Compound  Space group  Case  experiment  Method  Remark  Average volume per atom [Å³ per atom]
BaPbZr2O6  P4/mmm  -  -  MACE-MPA-0 (machine-learned potential)  -  15
B1 yttrium monoselenide  -  pressurized to 1 GPa  YSe (Fm-3m) at ambient pressure: volume 23.76 Å³/atom (diffraction)  PET-OMAD-S (machine-learned potential)  -  23
PtMn2  Immm  -  -  PET-OMat-S (machine-learned potential)  not the ground state  14
TiSnS4  Imma  -1% [100] uniaxial strain  -  DFT (PBE)  -  22
alpha-cristobalite-like carbon dioxide  -  -  CO2 (Pa-3): volume 14.82 Å³/atom (150 K, diffraction)  r2SCAN meta-GGA  -  7
Ru3Co3Ni  R3m  +3% [0001] uniaxial strain  -  MACE-MPA-0 (machine-learned potential)  -  13
Na4ZrCO6  C2  -1.5% biaxial strain parallel to (010)  -  DFT (PBE)  -  15
Li2CrF6  P4_2/mnm  -  Li2CrF6 (P21/c): volume 10.38 Å³/atom (diffraction)  DFT (PBEsol)  -  10
Cd2SeTe  P-6m2  -  -  WC  -  25
Al2B2N3P  Cm  -  -  PET-OMat-S (machine-learned potential)  -  11
NaCl-type barium selenide  -  -  volume 35.94 Å³/atom (diffraction)  PBE+D3(BJ)  -  36
wurtzite CdSe  P63mc  -  volume 28.05 Å³/atom (diffraction)  r2SCAN+D3(BJ)  -  28
AgCuGa  I4mm  -  -  DFT (PBE)  -  15
cesium silver antimony chloride double perovskite  -  -1% biaxial strain parallel to (110)  unstrained Cs2AgSbCl6 (Fm-3m): volume 30.32 Å³/atom (213 K, diffraction)  DFT (PBEsol)  -  29
CoAl  P3m1  -  -  DFT (PBEsol)  -  12
FeIn2S4  Fd-3m  -  -  PET-OMat-S (machine-learned potential)  -  22